DFT results

Formula  Symmetry  Case  Functional  Result
EuTaO4  C2/c  -  the Hubbard-I limit (on PBEsol, with multiplets scaled to measurement)  energy to transfer an electron from the filled bands into the 4f shell 3.48 eV; valency of the lanthanide ion within Hubbard-I 3
Li2Fe4S7  P1  -  r2SCAN  density ρ 2.88 g cm⁻³; cohesion energy 3.99 eV atom⁻¹
cubic ZrOS  -  ISPIN = 1  r2SCAN+rVV10  E_f -2.84 eV atom⁻¹
IrTaO4  Imma  -  r2SCAN  E_f -2.03 eV atom⁻¹
KCuF6  R-3  -  r2SCAN  density ρ 3.35 g cm⁻³; cohesion energy 2.88 eV atom⁻¹
RbCrCl2  P4/mmm  -  r2SCAN  density ρ 2.62 g cm⁻³; formation energy ΔEcp relative to the most competing phases 317 meV atom⁻¹; cohesion energy 3.08 eV atom⁻¹
RbTaO2(SeO4)  P21/m  -  r2SCAN  density ρ 4.84 g cm⁻³; formation energy ΔEcp relative to the most competing phases 51 meV atom⁻¹; cohesion energy 5.04 eV atom⁻¹
ordered Ba0.5Sr0.5Te2  I422  -  PBEsol  cell volume per atom 35.4 Å3/atom